Calculated properties

Compound & Symmetry & Case & Theory & Remark & Highest zone-center phonon frequency [cm⁻¹] & experimental value \\
\hline
rhombohedral ZnIn2SnO6 & R3 & - & PBEsol & without LO-TO splitting & 609 & - \\
cubic ordered Ta0.5Nb0.5V2 & F-43m & - & HSE06 & without LO-TO splitting & 312 & - \\
Ca2FeCo3Si2P2 & C2 & +1.2% biaxial strain in the (001) plane & r2SCAN & without LO-TO splitting & 406 & - \\
tetragonal ordered In0.75Ga0.25As & P-4m2 & biaxial ε∥ = +1.5%, (110) plane & LDA & without LO-TO splitting & 247 & - \\
perovskite KTaO3 & - & strained +3.6% in shear between [001] and [110] & PET-OMat-S (machine-learned potential) & without LO-TO splitting & 523 & unstrained KTaO3 (Pm-3m): highest zone-centre phonon = 546 cm⁻¹ (single crystal, 300 K, hyper-Raman scattering) \\
trigonal ordered Cd0.875Hg0.125Te & P3m1 & - & Stillinger-Weber (force field) & without LO-TO splitting & 203 & - \\
cubic HfPd2In & Fm-3m & - & PET-OMat-S (machine-learned potential) & without LO-TO splitting & 146 & - \\
rhombohedral PbZn4SSe4 & R3m & using the CdZn4SSe4 cell parameters & PBEsol & without LO-TO splitting & 322 & - \\